Simulation summary

Q: What does DFT-r2SCAN give for V₅Al in Cmmm, #65?
A: The volume per atom is 13.6 Å3/atom.

Q: What does DFT-r2SCAN give for Sr₂AsCl in R3̄m, #166?
A: The volume per atom is 31.3 Å3/atom.

Task: estimate the DFT-r2SCAN result for CsSbF₄ in C2, #5.
Answer: volume per atom 22.0 Å3/atom
In experiments on CsSbF4 (Pbam), the volume is 20.03 Å³/atom (diffraction).

Q: What does DFT-r2SCAN give for TaNbW₄Mo₁₀ in P4/mmm, #123?
A: The volume per atom is 15.9 Å3/atom.

Task: estimate the MACE-MPA-0 (machine-learned potential) result for BeCd₂HgTe₄ in I4̄2m, #121.
Answer: volume per atom 32.8 Å3/atom

Task: estimate the PET-MAD-S 1.6 (machine-learned potential) result for Cs₄Pb₄I₃Cl₉ in Pm, #6.
Answer: volume per atom 37.3 Å3/atom

Q: What does DFT-PBEsol give for Ta₅MoC₅ in P1, #1?
A: The volume per atom is 11.7 Å3/atom.

Q: What does DFT-PBEsol give for NdRhSi₃ in I4mm, #107?
A: The volume per atom is 17.0 Å3/atom.

Q: What does DFT-PBEsol give for CaSe in P63/mmc?
A: The volume per atom is 31.1 Å3/atom.

Q: What does PET-OMat-S (machine-learned potential) give for Pt₈Te in I4/mmm, #139?
A: The volume per atom is 16.3 Å3/atom.

Q: What does DFT-HSE06 give for ordered Cs₀.₅Rb₀.₅F₂ in Cmmm, #65?
A: The volume per atom is 20.8 Å3/atom.

Q: What does DFT-HSE06 give for Y₄PtCu₃ in Pmm2, #25?
A: The volume per atom is 22.1 Å3/atom.